Simulation summary

Calculations on rocksalt NiO with r²SCAN+rVV10 (remark: without LO-TO splitting) yield a highest-frequency Γ mode without LO–TO splitting of 396 cm⁻¹. In experiments on it, the highest zone-centre phonon is 399 cm⁻¹ (at room temperature, by infrared reflectivity, on a single crystal).

With PBE+D3, we obtain for zircon-type YbVO₄ (remark: without LO-TO splitting) a highest-frequency Γ mode without LO–TO splitting of 883 cm⁻¹. Experiment gives it a highest zone-centre phonon of 898 cm⁻¹ (Raman).